Task: estimate the DFT-HSE06 result for BaCuGa3 (I4mm).
Answer: density of states within about 0.4 eV of the Fermi level 0.359 states/eV per atom

Task: estimate the DFT-HSE06 result for a neutral Ga antisite on the Sb site (GaSb) (site 1 of 7) in Ga5Al2Sb7 (R3m, no. 160) (42-site supercell, all Δμ = 0 relative to the elemental phases) (remark: doubtful: it includes the strain energy of another functional's geometry).
Answer: defect formation energy 1.85 eV

Q: What does DFT-PBEsol give for CaFe2Si2 (I4/mmm, no. 139)?
A: The density of states within about 0.4 eV of the Fermi level is 0.879 states/eV per atom, the spin polarisation near the Fermi level is -38.95 % and the largest spin moment on one atom is 0.743 μB.

Task: estimate the DFT-PBEsol result for MgPb2S2Se (P3m1, no. 156).
Answer: bulk modulus 62 GPa

Q: What does DFT-HSE06 give for the (100) surface of CrRh2Co (I4/mmm) (7.4 Å film) (remark: doubtful: it includes the strain energy of another functional's geometry)?
A: The surface energy is 2.05 J/m2.

Q: What does DFT-PBEsol give for a Bi-for-S substitution (BiS) in monoclinic AgCNS (site fraction 1/8)?
A: The computed widest gap near the Fermi level is 1.467 eV and the computed gap between filled and empty levels is 0.119 eV.
When AgCNS (C2/c) is measured, the band gap is 3.4 eV (powder, nanostructure, diffuse reflectance).

Task: estimate the DFT (LDA) result for a Nb-for-Zr substitution (NbZr) in Y4ZrSi3 (P-31m, no. 162) (site fraction 1/4).
Answer: density of states within about 0.4 eV of the Fermi level 0.793 states/eV per atom

Task: estimate the DFT-PBEsol result for the (100) surface of ordered Ga0.4Al0.6Sb (I-4m2, no. 119) (thickness t = 4.3 Å).
Answer: ionization energy 5.06 eV